{"formula": "RbCdSbBr₃Cl₃", "sg": "P1", "case": "uniaxial strain ∥ [100]: +1.6%", "xc": "DFT-PBEsol", "volume per atom [Å³ per atom]": 35}
{"formula": "TaVMn4Ga2", "sg": "I4/mmm", "xc": "DFT-PBEsol", "remark": "doubtful", "volume per atom [Å³ per atom]": 12}
{"formula": "Na₃Ag₂AuC₆", "sg": "C2/m", "xc": "vdW-DF2", "volume per atom [Å³ per atom]": 19}
{"formula": "B₄P₂AsSb", "sg": "P4̄m2", "case": "uniaxial strain ∥ [001]: -4.5%", "xc": "DFT-r2SCAN", "volume per atom [Å³ per atom]": 13}
{"formula": "VSeCl", "sg": "C2/m", "xc": "HSE06+D3(BJ)", "volume per atom [Å³ per atom]": 19}
{"formula": "hexagonal PdTe", "case": "uniaxial strain ∥ [0001]: -1.5%", "expt.": "unstrained PdTe (P63/mmc): volume = 21.17 Å³/atom (diffraction)", "xc": "PET-OMat-S (machine-learned potential)", "volume per atom [Å³ per atom]": 22}
{"formula": "ScAlN2", "sg": "P-4m2", "case": "+2% biaxial strain in the (110) plane", "xc": "AM05", "volume per atom [Å³ per atom]": 12}
{"formula": "M-YTaO4", "sg": "C2/c", "case": "at 3 GPa", "expt.": "YTaO4 (P2/c) at ambient pressure: volume = 12.25 Å³/atom (diffraction)", "xc": "DFT-PBEsol", "volume per atom [Å³ per atom]": 12}
{"formula": "VTa₄TiC₆", "sg": "P3̄m1", "xc": "MS-PBEl", "volume per atom [Å³ per atom]": 11}
{"formula": "Mn₃PdPt₂Ni₆", "sg": "C2/m", "xc": "DFT-PBEsol", "volume per atom [Å³ per atom]": 12}
{"formula": "Ti₃O", "sg": "R3̄c", "expt.": "Ti3O (P-31c): volume = 13.72 Å³/atom (diffraction)", "xc": "mBEEF", "volume per atom [Å³ per atom]": 14}
{"formula": "NaPt₂Se₃", "sg": "R3̄m", "xc": "r²SCAN+SOC", "volume per atom [Å³ per atom]": 23}